Computed values

formula & symmetry & case & theory & remark & electronic permittivity & observed \\
\hline
CdCl2-type nickel iodide & - & r2SCAN+U+rVV10 relaxed structure & HSE06 & on the structure from r²SCAN+U+rVV10 & 5.51 & - \\
TbPO4 & I41/amd & - & RPBE & - & 3.25 & - \\
celestine (strontium sulfate) & - & - & PBEsol & - & 2.87 & - \\
orthorhombic ZnTm$_2$BaO$_5$ & Pnma, orthorhombic & - & B3LYP & - & 3.93 & - \\
LiF & Fm-3m & on the r2SCAN structure & r2SCAN with independent particles and HSE06's gap & - & 1.92 & electronic permittivity 1.92 (rock salt) \\
X2-Y2SiO5 & C2/c & on the r2SCAN structure & r2SCAN with independent particles and G0W0's gap & - & 3.02 & electronic permittivity 3.16 (greatest principal value, infrared generalized ellipsometry) \\
M-fergusonite samarium niobate & - & - & PBEsol & - & 4.91 & - \\
orthorhombic iodine & Cmce, orthorhombic & - & PBE+D3 & - & 15.1 & - \\
Zn2Te3O8 & C2/c & - & HSEsol & - & 3.86 & - \\
chalcopyrite zinc silicon arsenide & - & structure relaxed at the r²SCAN level & r2SCAN with independent particles and r2SCAN's gap & - & 11.2 & electronic permittivity 10.475 (along c) \\
α-bismuth triborate & - & - & r2SCAN0 & - & 3.09 & electronic permittivity 2.9 (monoclinic, single crystal, along b, 300 K, polarized IR reflectivity) \\
cubic sodium bromate & P2$_1$3, cubic & - & LDA & - & 3.10 & - \\
cubic potassium tantalate & Pm-3m, cubic & - & revPBE+D3 & - & 5.34 & electronic permittivity 4.592 \\
BaEr2ZnO5 & Pnma & - & RPBE & - & 4.47 & - \\
BaSm2ZnO5 & Pnma & - & revPBE+D3 & - & 4.64 & - \\
cubic diamond (carbon) & - & at the r2SCAN+D4 geometry & r2SCAN & - & 5.77 & electronic permittivity 5.66 (diamond, square of refractive index) \\
cubic boron arsenide & - & structure relaxed at the r²SCAN level & r2SCAN with independent particles and HSE06's gap & - & 8.50 & - \\
cubic barium stannate & Pm-3m, cubic & - & LDA & - & 4.78 & electronic permittivity 3.39 (single crystal, 298 K, melt-grown, ellipsometry) \\
silicon & - & - & HSE06+D3 & - & 11.1 & electronic permittivity 11.7 (diamond, 300 K) \\
Sr2CuO2Cl2 & I4/mmm & - & PBE0 & - & 3.68 & electronic permittivity 3.8 (quoted experimental value) \\
orthorhombic holmium orthoferrite & - & - & revPBE & - & 10.4 & - \\
gamma'-MoBi$_2$O$_6$ & - & - & PBE & - & 5.38 & - \\
β-gallium(II) sulfide & - & - & r2SCAN0 & - & 5.16 & electronic permittivity 6.54 (beta, hexagonal layered, single crystal, in the basal plane, 300 K, refractive index dispersion from transmission and reflection) \\
orthorhombic Mn$_2$BiO$_5$ & Pbam, orthorhombic & structure relaxed at the r²SCAN level & HSE06 & on the structure from r²SCAN & 6.34 & - \\